First-principles data

compound	space group	system	lab value	method	remark	result
ordered Cu2Al0.5In0.5S3	No. 8	-1% uniaxial strain along [001]	-	HLE17	-	DOS within ~0.4 eV of EF 0.563 states/eV per atom
PtO	No. 225	-	PtO (P42/mmc): volume 12.34 Å³/atom (diffraction)	OFR2	-	volume 11.9 Å^3/atom
Hf3Zr3PtNi	No. 146	-	-	DFT-PBEsol	-	lowest Γ-point phonon frequency excluding acoustic modes (imaginary reported as negative) 77.81 cm^-1
CaNiOS	Cmc21	-	-	DFT (r2SCAN)	-	calculated energy gap 0.00 eV
Cr3Pt4Cu	No. 123	-	-	SevenNet-l3i5 (machine-learned potential)	not the ground state	GH 78.09 GPa; modulus of elasticity (Hill average) 201.7 GPa; elastic modulus C11 284.2 GPa; elastic modulus C12 83.58 GPa; elastic modulus C13 115.9 GPa; elastic modulus C33 250.3 GPa
PtMo2Se2Te4	P-6m2	-	-	hybrid DFT (HSE06)	-	calculated energy gap 0.00 eV
ordered Cd0.2Zn0.8Se0.6Te0.4	No. 8	+0.8% biaxial strain in the (001) plane	-	hybrid DFT (HSE06)	-	calculated lowest direct band-gap energy E_dir 1.650 eV; total energy per atom referenced to zero strain 0.830 meV/atom; ⟨σ∥⟩ (tension positive) 0.625 GPa
RbCuSi2	No. 131	-	-	hybrid DFT (HSE06)	-	volumetric mass density 1.885 g cm⁻³; cell length a 6.480 Å; average first-shell bond length around the Si site 2.059 Å
Ti4NO	No. 109	-	-	hybrid DFT (HSE06)	-	DOS within ~0.4 eV of EF 0.381 states/eV per atom
Ag3Zn	Fm-3m	-	-	hybrid DFT (HSE06)	-	DOS within ~0.2 eV of EF 0.237 states/eV per atom; Fermi velocity averaged over the Fermi surface 15.79 10⁵ m/s
SrAgAl	P-62m	-	-	DFT (r2SCAN)	-	volumetric mass density 4.947 g cm⁻³; average nearest-neighbor distance ⟨dNN⟩ 2.980 Å; cell length a 7.611 Å; cell parameter along the c axis 4.466 Å; avg. NN distance at the Al site (12 neighbors) 3.229 Å
ZrTa6C7	No. 12	+1% biaxial strain in the (001) plane	-	WC	-	DOS within ~0.4 eV of EF 0.302 states/eV per atom
Ga4SbBi3	P-43m	-	-	SCAN	-	DOS within ~0.2 eV of EF 0.078 states/eV per atom
CaMgOS	No. 186	-	-	DFT (r2SCAN)	-	ΔEf -2.48 eV per atom
MnNi2	No. 8	-	-	optPBE-vdW	-	DOS within ~0.2 eV of EF 1.056 states/eV per atom; maximum local spin moment 3.081 μB
CS2	No. 60	-	-	r2SCAN+rVV10	-	calculated energy gap 3.37 eV
W	No. 227	+2.25% biaxial strain in the (001) plane, other dimensions held	-	EAM (force field)	-	total energy per atom referenced to zero strain 65.36 meV/atom; ⟨σ∥⟩ (tension positive) 24.15 GPa
PbGe2SSe2	No. 44	at 6 GPa	-	AK13	doubtful	refractive index n (λ = 589 nm) 5.257
MnSe	No. 164	-2% biaxial strain in the (0001) plane	-	hybrid DFT (HSE06)	-	589 nm extinction coefficient 0.000
SnGe2STe2	No. 164	at 3 GPa	-	DFT (r2SCAN)	-	cell length a 4.109 Å; cell parameter along the c axis 10.08 Å; volumetric mass density 6.211 g cm⁻³; average nearest-neighbor distance ⟨dNN⟩ 2.855 Å; shortest center-to-vertex distance in the Sn coordination polyhedron 3.088 Å; longest center-to-vertex distance in the Sn coordination polyhedron 3.088 Å
Ni3Sb	No. 194	-	-	DFT (r2SCAN)	-	DOS within ~0.2 eV of EF 0.721 states/eV per atom; GH 63.39 GPa; modulus of elasticity (Hill average) 170.8 GPa; elastic modulus C11 281.4 GPa; elastic modulus C12 138.4 GPa; elastic modulus C13 137.6 GPa
Hf3Pt	No. 223	-	-	optPBE-vdW	-	ΔEf -0.54 eV per atom
Al2Se3	No. 33	+1.6% uniaxial strain along [100]	unstrained Al2Se3 (defect wurtzite, P63mc): band gap 3.1 eV (300 K)	evGW0@r2SCAN	-	calculated energy gap 2.04 eV
ZnTe	No. 166	-	ZnTe (F-43m): shear modulus 23.5 GPa, Young's modulus 61.3 GPa (bulk sample, nanoindentation); ZnTe (phase not stated): hole mass 0.6 m_e (300 K, zincblende and wurtzite not distinguished)	DFT (LDA)	-	orientationally averaged effective hole mass (harmonic average) 0.384 m_0; GH 17.85 GPa; modulus of elasticity (Hill average) 45.37 GPa; elastic modulus C11 83.55 GPa; elastic modulus C12 28.32 GPa